With DFT-r2SCAN, we obtain for Cs2AgCu2Fe2TaSe8 [P2] an elastic shear modulus of 12 GPa and an E of 30 GPa. With r²SCAN+rVV10, we obtain for the (2-1-13) surface plane of sodium iron selenide NaFeSe2 [R3] (remark: perhaps lowered by a distortion) a γ_surf of 0.43 J m-2. Calculations on the nickel hafnium oxide NiHf2O5 [P21/c] with r²SCAN+U yield a magnetization M of 0.00 μB per atom. With r²SCAN+U, we obtain for CaAgCoF6 [Pc] (remark: the magnetic order is undecided) a maximum local moment m_max of 2.61 μ_B, a saturation magnetisation μ_0M_s of 0.00 T and an energy advantage of parallel spin alignment over the best alternative arrangement of -6 meV per magnetic atom. Experimentally, Li3PO4 (phase not stated) has a formation enthalpy of -2095.8 kJ/mol, or -2.7152 eV/atom (298.15 K). Calculations on lithium orthophosphate [P-43n] with DFT-r2SCAN yield an E_form of -2.47 eV/atom. Calculations on the magnesium iron selenide Mg2Fe2Se5 [P21/m] with r²SCAN+rVV10 yield a maximum local moment m_max of 3.65 μ_B, a saturation magnetisation μ_0M_s of 0.00 T, an absolute spin polarisation at the Fermi level of 0.00 % and an energy advantage of parallel spin alignment over the best alternative arrangement of -164 meV per magnetic atom. Calculations on Ga(CO3)F [Pnnm] with r²SCAN+rVV10 yield a calculated minimum vertical gap between the valence and conduction bands of 5.20 eV. With r²SCAN+U, we obtain for the bismuth copper oxide BiCuO3 [Fd-3m] a magnetization M of 0.00 μB per atom. With r²SCAN+rVV10, we obtain for BaSeS2 [P-421m] a cell volume per atom of 25.4 Å3/atom. With DFT-r2SCAN, we obtain for the Fe-Ru-Cu-Ga compound Fe2Ru2CuGa7 [C2] a magnetization M of 0.00 μB per atom. With r²SCAN+rVV10, we obtain for Cu3InO3 [Pnna] an E_form of -0.94 eV/atom. In the lab, Cu2MgO3 (Pmmn) shows a volume of 9.94 Å³/atom (diffraction). With r²SCAN+U, we obtain for güggenite (Cu2MgO3) a cell volume per atom of 9.9 Å3/atom. With DFT-r2SCAN, we obtain for the copper zinc aluminum telluride CuZn2AlTe4 [I-42m] a density ρ of 5.43 g/cm3 and an energy of cohesion of 2.94 eV/atom. Calculations on the Mg-Ta-Mn compound MgTa2Mn [C2/m] with DFT-r2SCAN yield an E_form of 0.32 eV/atom. With r²SCAN+U, we obtain for NaFe3Pt2O9 [P63/mcm] a magnetization M of 0.33 μB per atom. With DFT-r2SCAN, we obtain for the lithium niobium telluride Li3NbTe4 [P-43m] a magnetization M of 0.00 μB per atom. Calculations on Mg2ZrV2O6 [Pnma] with r²SCAN+U yield a magnetization M of 0.00 μB per atom. With DFT-r2SCAN, we obtain for spinel ZnSc2S4 an elastic shear modulus of 37 GPa and an E of 97 GPa. Calculations on Mn2AlO2F3 [Pc] with r²SCAN+U yield a density ρ of 4.01 g/cm3 and a formation energy with respect to competing phases of 71 meV per atom. Calculations on ZrW4B5 [Cmcm] with DFT-r2SCAN yield an elastic shear modulus of 203 GPa and an E of 503 GPa. With DFT-r2SCAN, we obtain for the gallium aluminum oxide Ga3AlO3 [C2/m] an E_form of -1.86 eV/atom. Calculations on silver zinc iodide [I-4] with the RPA on the volume (on r²SCAN's orbitals) yield an equilibrium volume V_0 within the random phase approximation (RPA) of 34.64 Å3/atom. Calculations on Zr2MoAl [Fm-3m] with DFT-r2SCAN yield a magnetization M of 0.00 μB per atom. In the lab, TiGe (orthorhombic, Pmm2) shows a density of 5.86 g/cm³. Calculations on the titanium germanide TiGe [Pnma] with DFT-r2SCAN yield a density ρ of 6.28 g/cm3, a formation energy with respect to competing phases of 35 meV per atom, an energy of cohesion of 4.91 eV/atom and a density of states at the Fermi level of 0.22 per eV per atom. With rev-vdW-DF2, we obtain for the palladium sulfide Pd2S3 [Pmmn] a density ρ of 4.82 g/cm3 and a formation energy with respect to competing phases of 74 meV per atom. Calculations on the (010) surface plane of hafnium titanium carbide HfTi2C3 [Immm] with DFT-r2SCAN yield a γ_surf of 1.76 J m-2. Calculations on lanthanum tantalum oxynitride (100) [Ima2] with r²SCAN+rVV10 yield a valence band maximum below the vacuum level of 3.34 eV. With r²SCAN+rVV10, we obtain for Sc2ZrO4F2 [Pbca] a calculated band gap of 4.05 eV. Calculations on Zn7Be4Si5B2O24 [P1] with DFT-HSE06 yield a calculated band gap of 5.40 eV. With r²SCAN+rVV10, we obtain for the (01-15) surface of Ca3Pm3TlSnN2 [R-3m] a γ_surf of 1.35 J m-2. Calculations on YMn2ScO6 [P31m] with DFT-r2SCAN (remark: the magnetic order is undecided) yield a magnetization M of 0.27 μB per atom. Calculations on Ni3Pd4Cu [P4mm] with DFT-r2SCAN yield an E_form of 0.00 eV/atom.